| compound | symmetry | system | theory | computed bandgap [eV] | measured |
|---|---|---|---|---|---|
| stannite HgCu2GeTe4 | I-42m | - | LDA | 0.00 | - |
| (001) Al surface | Fm-3m | 10.0 Å film | PBEsol | 0.00 | bulk Al (Fm-3m): band gap = 0 eV (a metal, no gap) |
| K2AgCoH6 | P-3m1 | (11-20) surface, 8.4 Å film | HLE17 | 2.12 | - |
| ordered Ta0.5Nb0.5As2 | P1 | - | optB88-vdW | 0.00 | - |
| Ga2La2Mg | - | (100)-oriented film, about 8 Å thick (on the ordered crystal's own axes), with Al for the outermost Ga | HSE06 | 0.00 | - |
| (110) GaCuGe surface | F-43m | 4.1 Å film | HSE06 | 0.00 | - |
| (110) Cu2Au surface | I4/mmm | 10.8 Å film | HISS+SOC | 0.00 | - |
| (001) Pd8VTi2 surface | C2/m | 11.9 Å film | PBEsol | 0.00 | - |
| RbLuO2 | P63/mmc | (11-20) surface, 6.8 Å film | HSE06 | 2.97 | - |
| InRuSc | P-62m | - | HSE06 | 0.00 | - |
| (100) HgGeSe surface | P2_1/m | 11.8 Å film | HSE06 | 0.00 | - |
| Pb8AuAg3Ca4 | I-42m | - | HISS | 0.00 | - |
| In2Zn4Zr3 | C2/m | - | PBEsol | 0.00 | - |
| Sr2Mg6Zn3 | P-62m | (10-10) surface, 7.4 Å film | HSE12s | 0.00 | - |
| GaInFe4Y4 | C2/m | - | optB86b-vdW | 0.00 | - |
| Rb2Te5 | C2/m | - | r²SCAN | 0.58 | - |
| W2Ta2S7Se | Cm | 2D sheet, 2 layers | HSE06+D3(BJ) | 0.33 | - |
| TiSb4 | Cmmm | - | HSE06 | 0.00 | - |
| HfS2 | R-3m | 2D sheet, 2 layers | GW (G₀W₀@HSE06) | 2.62 | bulk HfS2 (1T, CdI2-type, P-3m1): band gap = 1.99 eV (300 K, optical absorption) |
| (11-20) Ni2MoSi3 surface | R3m | 5.6 Å film | r²SCAN | 0.00 | - |
| RuPtNi2 | P4/mmm | (110) surface, 5.6 Å film | r²SCAN | 0.00 | - |
| Rh2Ce3 | R-3 | - | HSE06 | 0.00 | - |
| ZnKP | - | (11-20)-oriented film, about 10 Å thick (on the ordered crystal's own axes), with Cs for the outermost K | HISS | 2.14 | - |
| BiScTe3 | R3m | sheet, 1 layer | GW (G₀W₀@r2SCAN) | 0.98 | - |